| Formula | Space group | Functional | Result | experiment |
|---|---|---|---|---|
| L12 Pd3Fe | - | GGA-PBEsol | density of electronic states g(E) within roughly 0.2 eV on either side of the Fermi level 0.862 states/eV per atom; avg. Fermi velocity vF 2.782 10⁵ m/s; spin polarisation near the Fermi level -48.17 %; maximum atom-resolved spin moment 3.324 μ_B | ordered moment 3 μB (for Fe, neutron diffraction) |
| Hf3ZrN4 | Pm-3m | GGA-PBE | density of electronic states g(E) within roughly 0.2 eV on either side of the Fermi level 0.320 states/eV per atom | - |